Ir2Ni (Immm, #71) by HSE06 => computed bandgap energy 0.00 eV
BrCl3KNa2Tl (Pm, #6), under biaxial strain of +3% in the (001) plane by CAM-B3LYP => minimum optical phonon frequency ω_min at the Γ point (imaginary modes negative) 43.79 cm⁻¹
Ag3RbTe2 (P-3m1, #164), under biaxial strain of -0.8% in the (0001) plane by rMS-RPBEl => ΔE vs. the undeformed cell 0.251 meV atom⁻¹, average of the two in-plane principal stresses (tension taken as positive) -0.115 GPa
GaPSc2 (Cmcm, #63) by HSE06 (remark: without LO-TO splitting) => highest Γ-point phonon frequency 371 cm⁻¹
Pb4S3Se2Zn (I4mm, #107) by HSE06 => formation energy -0.54 eV/atom
I4K2Te (I4/mmm, #139) by PBEsol => B_0 10 GPa
InZn2Zr (P4/mmm, #123) by LAK => formation energy -0.32 eV/atom
Al2CuRh2 (P3m1, #156) by LDA => density of states N(E) averaged over approximately E_F ± 0.2 eV 0.363 states/eV per atom
GaIr2SnSr2 (P4mm, #99) by PBEsol (remark: without LO-TO splitting) => highest Γ-point phonon frequency 214 cm⁻¹
Mo3O12W (Cm, #8) by r2SCAN => unit-cell parameter a 10.71 Å, cell length b 10.70 Å, c-axis length 3.937 Å, mass density 4.887 g/cc, ⟨d_NN⟩ 1.756 Å, β angle of the conventional unit cell 90.06 degrees
AlB2-type B2Zr by r2SCAN => mass density 6.073 g/cc, ⟨d_NN⟩ 2.069 Å, unit-cell parameter a 3.167 Å, c-axis length 3.552 Å, average bond length from Zr to its 12 closest atoms 2.549 Å [experiment: density 6.085 g/cm³ (theoretical density), a = 3.17, c = 3.532 Å (polycrystal, X-ray diffraction)]
Mo3S6Te2Ti (P3m1, #156), under biaxial strain of -1.5% in the (0001) plane by LDA => density of states N(E) averaged over approximately E_F ± 0.4 eV 0.175 states/eV per atom, ΔE vs. the undeformed cell 6.685 meV atom⁻¹, average of the two in-plane principal stresses (tension taken as positive) -3.958 GPa
GeSn4Te5 (R-3m, #166) by GAM => B_0 31 GPa [experiment: Sn0.8Ge0.2Te (alloy, Fm-3m): bulk modulus 36.89 GPa (diamond-anvil synchrotron X-ray diffraction at room temperature)]
ClI3MgRb2 (Immm, #71) by SevenNet-l3i5 (machine-learned potential) => cell volume per atom 40.2 Å³ per atom
MgN6 (Fddd, #70) by PBEsol => Debye temperature from elastic wave velocities 244.4 K
AgAuLi2S4Sn (I222, #23) by B1WC => computed bandgap energy 1.85 eV